Formula, Symmetry, System, Method, Remark, Result, observed
ordered SrHf0.5Zr0.5O3, P4/mmm, -, GGA-PBE, -, atomic volume 14 Å³ per atom, -
C1 K1 O1 P1, R3m, -, GGA-PBEsol, -, crystallographic density D_x 1.539 g/cm³; mean nearest-neighbor separation 1.728 Å; length of lattice vector a 4.793 Å; mean radius of the first coordination shell around the phosphorus site 1.600 Å, -
Ce2 O2 Sb1, I4/mmm, -, SCAN, -, DOS within ~0.2 eV of E_F 1.044 states/eV per atom; degree of spin polarisation around E_F 83.57 %; maximum site-projected spin moment 0.606 μB, -
S1 Se1 W1, -, ultrathin sheet, GGA-PBEsol, -, theoretical smallest direct gap 1.884 eV, -
Ba1 Br1 K3 Se2, P4/mmm, -, GGA-PBEsol, doubtful, average high-frequency dielectric constant 3.866; isotropically averaged refractive index n(λ → ∞) 1.966, -
Hg1 Pb1 S2, P3m1, -, HSE06@PBE, -, theoretical electronic band gap 1.4 eV, -
Cd1 Cr1 F7 K2, Imma, -, PBE+U, -, atomic volume 17 Å³ per atom, -
Nb1 O6 Sr2 Zr1, I4/m, -, GGA-PBEsol, -, E_f -3.2 eV/atom, -
Bi1 Co2 Mn5 O12, C2/m, -, r²SCAN, -, maximum site-projected spin moment 3.860 μB, -
2H-Si0.5Ge0.5, -, -, GGA-PBEsol, -, theoretical smallest direct gap 0.379 eV, -
Ge2 Sb2 Te5, P1, ordered P1 structure with 44% unlike-atom pairs, PET-OMAD-S (machine-learned potential), -, E_f -0.1 eV/atom, "Ge2 Sb2 Te5 (layered tetradymite-like, P-3m1): formation enthalpy -96.16 kJ/mol (298 K, silver-saturated, extrapolated from 455-505 K, EMF of galvanic cells)"
Bi1 Li1 S3, R-3c, -, GGA-PBEsol, -, DOS within ~0.2 eV of E_F 0.731 states/eV per atom, -
Ga2AsSb, R3m, +4.5% uniaxial strain along [0001], r²SCAN, -, atomic volume 27 Å³ per atom, -
K5 Li1 Se3, P-62m, -, PET-OMat-S (machine-learned potential), without LO-TO splitting, highest Γ-point phonon frequency 370 cm⁻¹, -
Mo6 Na1 Se8, R-3, at 2 gigapascals, GFN1-xTB (tight binding), -, atomic volume 20 Å³ per atom, "Mo6 Na1 Se8 (R-3) at ambient pressure: volume 20.66 Å³/atom (300 K, diffraction)"
Ca2 Mn2 N1, P4/mmm, (001) in-plane biaxial strain of -1%, GGA-PBE, -, DOS within ~0.4 eV of E_F 0.785 states/eV per atom; E(ε) − E(0) 1.304 meV atom⁻¹; average in-plane stress (tensile positive) -1.112 GPa, -
Al2 Ga2 N3 Sb1, Pm, (001) in-plane biaxial strain of -1.5%, r²SCAN, -, DOS within ~0.2 eV of E_F 0.083 states/eV per atom, -
C1 Ge1 Si1 Sn1, P3m1, -, GGA-PBEsol, -, atomic volume 18 Å³ per atom, -
Bi2 Cl1 O4 Y1, P4/mmm, -, GGA-PBE, doubtful, hole effective mass (harmonic mean over directions) 1.038 m_0, -
ordered Cd0.5Hg0.5S0.5Se0.5, P3m1, -, PET-OMat-S (machine-learned potential), -, frequency of the lowest Γ-point optical mode (negative values denote imaginary frequencies) 28.43 cm⁻¹, -
EuGeN2, P3m1, on the lattice of EuSiN2, GGA-PBEsol, -, total magnetic moment per atom 1.7 Bohr magnetons per atom, -
Ni1 Pd1 Pt2 Si4, Pm, at 2 gigapascals, GGA-PBEsol, -, atomic volume 14 Å³ per atom, -
In3B3P5As, P3m1, -, PET-OMAD-S (machine-learned potential), -, E_f 0.1 eV/atom, -
Bi1 O6 Pb2 V1, P4/mmm, -, r²SCAN, not the ground state, DOS within ~0.2 eV of E_F 0.080 states/eV per atom; degree of spin polarisation around E_F 43.18 %; maximum site-projected spin moment 1.020 μB, -